First-principles data

r2SCAN meta-GGA gives BaMgLa2O5 in Immm an average volume per atom of 15.5 Å³ per atom.
r2SCAN-L gives NbAg4 in C2/m (on the lattice of VAg4) a mean density of states in a window of roughly ±0.4 eV centred on EF of 0.808 states/eV per atom.
PET-OMat-S (machine-learned potential) gives Fe4Pt3Pd in C2/m, monoclinic a polycrystalline shear modulus in the Voigt-Reuss-Hill approximation of 135.9 GPa, a Hill-averaged Young's modulus of 337.2 GPa, a Poisson's ratio νH in the Hill approximation of 0.240, a vL (polycrystal) of 5.209 km/s, a transverse acoustic velocity vT in polycrystalline form of 3.045 km/s and a Debye temperature (elastic) of 428.0 K.
rigid-ion Morse (force field) predicts that calcio-olivine (Ca2SiO4) has an average volume per atom of 13.9 Å³ per atom. Measurements on it find a volume of 13.81 Å³/atom (diffraction).
DFT (PBEsol) gives Sc4Pd4SnPb in P4/mbm, tetragonal an average volume per atom of 18.8 Å³ per atom.
MACE-MPA-0 (machine-learned potential) gives Nb3Fe in P4/mmm an enthalpy of formation of 0.02 eV per atom.
HSE06 hybrid DFT predicts that MgPb2ZnS4 in I-4 (remark: doubtful: the cell's symmetry or starting geometry may have kept it from a lower structure) has a computed smallest direct gap of 2.489 eV.
SevenNet-l3i5 (machine-learned potential) gives BaSr3O3 in Ima2, orthorhombic an enthalpy of formation of -2.13 eV per atom.